Task: estimate the r2SCAN+rVV10 result for AuIrTe2 (space group R-3m).
Answer: band-gap shift per unit pressure -19.6 meV/GPa, calculated band gap volume deformation potential 1.70 eV, calculated rate of change of the minimum vertical gap with the natural logarithm of volume -0.02 eV and hydrostatic bulk modulus 86.5 GPa

Q: What does DFT (r2SCAN) give for MgIr3B2 (space group P6/mmm)?
A: The unscreened Drude plasma energy is 4.80 eV, the lowest bulk plasmon energy is 23.39 eV, the solar absorptance of an opaque sample is 51 %, the VLT (10 nm film) is 27 %, the hyperbolic window width is 0.00 eV and the interband ε2 averaged over 800–2500 nm is 14.

Q: What does DFT (r2SCAN) give for BaNi2In2 (space group C2/m)?
A: The 5d-projected local density of states at the Fermi level per eV per barium atom is 0.35, the 3d-projected local density of states at the Fermi level per eV per nickel atom is 0.70, the 5s-projected local density of states at the Fermi level per eV per indium atom is 0.068 and the 5p-projected local density of states at the Fermi level per eV per indium atom is 0.45.

Q: What does DFT (r2SCAN) give for Na2Ti6O13 (space group C2/m)?
A: The bulk/shear modulus ratio is 3.33, the vl is 7.17 km s⁻¹, the sound velocity vT (shear mode) is 3.32 km s⁻¹, the average sound speed v_avg is 3.74 km s⁻¹, the T_Debye is 484 K and the minimum lattice contribution to the thermal conductivity is 1.5 W m⁻¹ K⁻¹.

Q: What does DFT (r2SCAN) give for ZrFe4Si2 (space group Pnnm)?
A: The zirconium site moment is -0.08 μ_B and the silicon site moment is -0.06 μ_B.

Q: What does r2SCAN+rVV10 give for C8H11FeO5 (space group P2_1/m)?
A: The hole effective mass along b is 1.1 m_0.

Task: estimate the DFT (r2SCAN) result for CaAuAs (space group P6_3/mmc).
Answer: 3d-projected local density of states at the Fermi level per eV per calcium atom 0.013, 5d-projected local density of states at the Fermi level per eV per gold atom 0.012, 4s-projected local density of states at the Fermi level per eV per arsenic atom 0.007 and 4p-projected local density of states at the Fermi level per eV per arsenic atom 0.036

Task: estimate the DFT (r2SCAN) result for Ag3Zn2Al3 (space group P-1).
Answer: mean Bader basin volume V_Bader of Ag 20.0 Å^3, mean Bader basin volume V_Bader of Zn 15.1 Å^3 and mean Bader basin volume V_Bader of Al 12.5 Å^3

Task: estimate the DFT (r2SCAN) result for Sr2PdAuIn4 (space group Amm2).
Answer: modulus of rigidity 25.8 GPa, modulus of elasticity 66.4 GPa, Poisson's ratio (μ) 0.29, D_calc 7.71 g/cm³, hydrostatic bulk modulus 48.8 GPa and universal anisotropic index 0.80

Task: estimate the DFT (r2SCAN) result for MgZn5 (space group Cmmm).
Answer: real permittivity ε′ at 633 nm -32 and imaginary part of the dielectric function at 633 nm 11

Task: estimate the hybrid DFT (HSE06) result for LiH2SeI (space group Pmma).
Answer: calculated smallest valence-to-conduction band separation at the same k-point 4.54 eV, calculated band-gap energy (incl. SOC) 4.06 eV and calculated lowest direct energy gap with spin–orbit effects 4.23 eV

Q: What does DFT (r2SCAN) give for ScAl (space group Pbcm)?
A: The μ0M is 0.067 T and the P(EF) is 14 %.

Q: What does r2SCAN+rVV10 give for YGaS3 (space group Ama2)?
A: The mean Bader basin volume V_Bader of Y is 14.3 Å^3, the mean Bader basin volume V_Bader of Ga is 12.9 Å^3 and the mean Bader basin volume V_Bader of S is 31.9 Å^3.

Task: estimate the r2SCAN+rVV10 result for Cs4CeY3Se8 (space group R-3m).
Answer: atomic volume 32.7 Å³/atom

Q: What does DFT (r2SCAN) give for Y2CuSi2 (space group C2/m)?
A: The logarithmic derivative of the magnetic moment with respect to volume is 0.19 and the hydrostatic bulk modulus is 97.1 GPa.

Task: estimate the r2SCAN+rVV10 result for C8H24MnN2Se10Sn4 (space group I-4).
Answer: me* in the ab plane 0.64 m_0 and c-axis electron effective mass 0.58 m_0

Q: What does r2SCAN+rVV10 give for Sr6Te3SeS2 (space group C2/m)?
A: The EFG Vzz (Se) is -3.17 ×10²¹ V/m², the selenium electric field gradient (EFG) asymmetry parameter is 0.02, the EFG Vzz (S) is -1.13 ×10²¹ V/m², the sulfur electric field gradient (EFG) asymmetry parameter is 0.02, the absolute value of the nuclear quadrupole coupling constant of sulfur is 1.90 MHz and the highest ν_NQR(S) is 0.948 MHz.

Task: estimate the DFT (r2SCAN) result for Ti3Nb3Ir2 (space group R32).
Answer: K0 208 GPa

Q: What does r2SCAN+rVV10 shifted to the HSE06 gap give for Li2MgZrTe4 (space group P2/m)?
A: The n∞ is 3.44, the optical permittivity ε_opt is 11.8, the n at 589 nm is 4.00, the long-wavelength refractive-index anisotropy is 0.832, the optical anisotropy Δn (589 nm) is 0.907 and the photon energy at which the direct absorption coefficient reaches 1 μm⁻¹ is 0.51 eV.

Experiment gives C2HN3PbS (Pbca) a volume of 15.30 Å³/atom (296 K, diffraction).
Task: estimate the r2SCAN+rVV10 result for C2HN3PbS (space group Pbca).
Answer: atomic volume 15.1 Å³/atom

Q: What does DFT (r2SCAN) give for Sc2NbCu (space group P4/mmm)?
A: The real permittivity ε′ at 633 nm is -3.7 and the imaginary part of the dielectric function at 633 nm is 21.

Task: estimate the r2SCAN+rVV10 result for C9H19Cl2N3O5Pt (space group P-1).
Answer: cohesive energy with SOC 4.31 eV/atom

Q: What does r2SCAN+rVV10 give for C22H15NOS (space group P-1)?
A: The mean Bader basin volume V_Bader of C is 10.3 Å^3, the mean Bader basin volume V_Bader of H is 6.6 Å^3, the mean Bader basin volume V_Bader of O is 13.9 Å^3, the mean Bader basin volume V_Bader of N is 16.1 Å^3 and the mean Bader basin volume V_Bader of S is 24.6 Å^3.

Task: estimate the DFT (r2SCAN) result for MoCrIr2 (space group Pmm2).
Answer: plasma frequency 4.69 eV, rms Fermi velocity ⟨v_F²⟩^(1/2) 4.60 ×10⁵ m/s, ρλ 11.1 ×10⁻¹⁶ Ω m², minimum plasma energy ħω_p 3.15 eV, maximum Drude plasma frequency 5.37 eV and ρλ product along the best axis 8.21 ×10⁻¹⁶ Ω m²